First-principles data

[optB88-vdW] Sn3 Ta2 Ti3 Zr1 (Amm2), cell parameters taken from Hf2ZrTi3Sn3: near-Fermi-level density of states (DOS, window half-width ≈ 0.2 eV) = 0.852 states/eV per atom
[r2SCAN+D3(BJ)-ATM] Sr4 Te3 (R-3m), uniaxial strain ε = -2.4% along [1-100]: average volume per atom = 40.3 Å^3/atom
[LDA] La2 Rh3 Zn1 (R-3m): near-Fermi-level density of states (DOS, window half-width ≈ 0.2 eV) = 0.481 states/eV per atom
[PET-OMat-S (machine-learned potential)] manganese distannide (P4/mmm) (remark: not the ground state): average volume per atom = 23.3 Å^3/atom; vs experimental value: MnSn2 (I4/mcm): volume = 20.13 Å³/atom (diffraction)
[r²SCAN] GeSb2Te4 (I-4m2): unit cell dimension a = 6.079 Å, lattice constant c = 12.04 Å, crystallographic density Dx = 6.169 g/cm³, average distance from each atom to its closest neighbor = 3.008 Å; vs experimental value: GeSb2Te4 (stable, layered, R-3m): density = 6.467 g/cm³ (calculated from lattice parameters)
[MACE-MPA-0 (machine-learned potential)] barium titanium selenide (Pm-3m): longitudinal sound speed in the polycrystalline material = 3.822 km s⁻¹, polycrystalline shear wave velocity = 1.976 km s⁻¹, Debye temperature derived from elastic moduli = 222.6 K
[PBEsol] As2 Be4 P1 Rb1 (C2/m): average volume per atom = 16.8 Å^3/atom
[PBEsol] ordered CdAs0.75P1.25 (P1): average volume per atom = 24.3 Å^3/atom
[HSE06] Zn2Hg2SSe3 (P3m1), +0.8% biaxial strain in the (0001) plane: εzz (z normal to the (0001) plane) = -0.543 %
[HSE06] Ag1 C1 N1 O1 (R3m), cell parameters taken from NaNCO: calculated smallest direct gap = 3.165 eV
[SOGGA] Ag2 Hg1 Se4 Sn1 (Pmn2_1), under uniaxial strain of +2% in the [001] direction, other dimensions fixed: E_strained − E_unstrained = 2.845 meV atom⁻¹, σ_uniaxial (tensile > 0) = 1.711 GPa
[PBEsol] ordered Hf2In0.5Ga0.5 (Cmmm), uniaxial strain ε = +1.2% along [010]: average volume per atom = 20.4 Å^3/atom